* rhombohedral GaIn3Se2S2 (space group R3m), +3% [11-20] uniaxial strain, lateral dimensions fixed: r2SCAN+D3(BJ) energy difference ΔE with respect to the unstrained lattice 5.858 meV/atom, axial stress under uniaxial loading (tensile positive) 2.288 GPa
* rock salt tin telluride (space group Fm-3m), uniaxial [110] strain of +1%: GGA-PBEsol (remark: without LO-TO splitting) highest Γ-point phonon frequency 29 cm-1 [experimental value: unstrained SnTe (rock salt, Fm-3m): zone-centre TO phonon = 3.2 meV (4 K)]
* AlN (space group Fm-3m): MEAM (force field) cell volume per atom 8.6 A^3/atom [experimental value: AlN (P63mc): volume = 10.43 Å³/atom (diffraction)]
* hexagonal AlYCO (space group P6_3mc): GGA-PBEsol Debye temperature from elastic constants 666.8 K
* monoclinic ZrPbK2Te4 (space group P2/m): AM05 (remark: without LO-TO splitting) highest Γ-point phonon frequency 161 cm-1
* monoclinic PdLiKO2 (space group C2/m): MACE-MPA-0 (machine-learned potential) ΔEf -1.18 eV/atom
* cubic AlLaH6 (space group Fm-3m): AM05 (remark: without LO-TO splitting) highest Γ-point phonon frequency 1859 cm-1
* tetragonal HgPtTi (space group P4/nmm), [100]–[001] shear strain: +2.4%: HSE softest optical mode frequency at q = 0 (negative if unstable) 43.37 cm-1